| Crystal | Symmetry | System | Method | Remark | Highest phonon wavenumber at q = 0 (without LO–TO splitting) [cm^-1] | experiment |
|---|---|---|---|---|---|---|
| Cs₂RbTlCl₄ | I4/mmm, no. 139 | +2% uniaxial strain along [001], other dimensions held | r²SCAN | without LO-TO splitting | 134 | - |
| In₂Al₂NP₃ | Amm2, no. 38 | -1.5% biaxial strain in the (001) plane | GFN1-xTB (tight binding) | without LO-TO splitting | 403 | - |
| Na₂BaP₂ | I4/mmm, no. 139 | - | PBEsol | without LO-TO splitting | 398 | - |
| CoNi | Pm-3m, no. 221 | - | HISS | without LO-TO splitting | 260 | - |
| HfNbRuN3 | P312 | - | PBEsol | without LO-TO splitting | 623 | - |
| Co2Cd2Ge | P-3m1 | - | SevenNet-0 (machine-learned potential) | without LO-TO splitting | 201 | - |
| Ba₄PbO₅ | I4, no. 79 | - | PBEsol | without LO-TO splitting | 375 | - |
| Ba₂Cd₃Ag | R-3m, no. 166 | - | PBEsol | without LO-TO splitting | 120 | - |
| Mg₂HfPt₃ | P4/mmm, no. 123 | - | PBEsol | without LO-TO splitting | 364 | - |
| YAu2Si2 | I4/mmm | +6.75% shear strain between [110] and [001] | PBEsol | without LO-TO splitting | 487 | - |
| RbLiMg₃O₄ | Cm, no. 8 | - | HSE06 | without LO-TO splitting | 634 | - |
| Be₂MgHgSe₄ | I-4, no. 82 | on the lattice of Be2CdHgSe4 | PBEsol | without LO-TO splitting | 496 | - |
| Y₂O₃ | P6₃/mmc, no. 194 | - | BLYP | without LO-TO splitting | 561 | Y2O3 (Ia-3): highest zone-centre phonon 592 cm⁻¹ (powder, Raman) |
| Rb₂CdF₄ | I4/mmm, no. 139 | +1.6% biaxial strain in the (001) plane, other dimensions held | r²SCAN | without LO-TO splitting | 386 | - |
| ZrTiTe4 | P2/m | - | LDA | without LO-TO splitting | 254 | - |
| YGe₂NbO₈ | I-4, no. 82 | - | r²SCAN | without LO-TO splitting | 791 | - |